| Formula | Space group | System | Functional | Remark | Result | measured |
|---|---|---|---|---|---|---|
| GeSi2 | P3m1, No. 156 | uniaxial strain ∥ [0001]: -2% | r2SCANh | - | computed E_gap 1.0 eV | - |
| Pt3IrSi4 | Pm, No. 6 | - | PET-OMat-S (machine-learned potential) | - | E_form -0.7 eV/atom | - |
| CoRuNi2 | C2/m, No. 12 | - | DFT (PBEsol) | - | average volume per atom 11 Å3/atom | - |
| half-Heusler TiPtGe | - | - | PET-OMat-S+D3(BJ) (machine-learned potential) | - | average volume per atom 17 Å3/atom | - |
| HfIr2NiSi4 | Pm, No. 6 | biaxial ε∥ = -1.6%, (010) plane | DFT (PBE) | - | average volume per atom 15 Å3/atom | - |
| FeCoB2 | P21/m | - | PET-OMat-S (machine-learned potential) | - | Hill shear modulus 144.3 GPa; Hill Young's modulus EH 369.3 GPa; Poisson's ratio (Hill) 0.280; polycrystalline longitudinal sound velocity 8.088 km s⁻¹; speed of sound (shear waves, polycrystal) 4.471 km s⁻¹; elastic-constant Debye temperature TD 746.4 K | - |
| PbCl2 | P42/mnm | on the lattice of CaCl2 | WC | - | average electron effective mass 0.52 mₑ | - |
| In3P2Sb | P3m1, No. 156 | - | PET-OMAD-S (machine-learned potential) | - | bulk modulus B0 54 GPa | - |
| LiSbO3 | R-3 | -3% biaxial strain in the (11-20) plane | DFT (PBE) | - | lattice constant c 14.34 Å; mass density 5.176 g/cm³; mean nearest-neighbor separation 1.999 Å; d_min(O–first shell) 1.984 Å; distance from oxygen to the furthest atom in its first coordination sphere 2.091 Å; strain perpendicular to the (11-20) plane 1.600 % | unstrained LiSbO3 (R-3): c = 14.57 Å (powder) |
| RuAl | P213 | - | DFT-LDA | - | density of states N(E) averaged over approximately EF ± 0.2 eV 0.744 states/eV per atom | - |
| HfZrBi2Br2 | - | sheet, +1% biaxial strain in its plane | DFT-LDA | - | density of states N(E) averaged over approximately EF ± 0.2 eV 0.512 states/eV per atom | - |
| W6PtAl | Pm-3, No. 200 | biaxial ε∥ = +1%, (001) plane | LDA+SOC | - | density of states N(E) averaged over approximately EF ± 0.2 eV 0.537 states/eV per atom | - |
| Mg2HfSnO6 | R3, No. 146 | - | SevenNet-0 (machine-learned potential) | - | average volume per atom 12 Å3/atom | - |
| W2SeTe3 | P3m1, No. 156 | - | rev-vdW-DF2 | - | E_form -0.2 eV/atom | - |
| Ba3Ca3InBiO2 | P-4m2, No. 115 | - | SevenNet-0 (machine-learned potential) | - | E_form -1.5 eV/atom | - |
| In2GaSb3 | I-4m2 | - | PBEsol+D3 | doubtful | Hill shear modulus 21.38 GPa; Hill Young's modulus EH 55.88 GPa; c11 78.75 GPa; c12 28.21 GPa; c13 37.69 GPa; c33 69.70 GPa | - |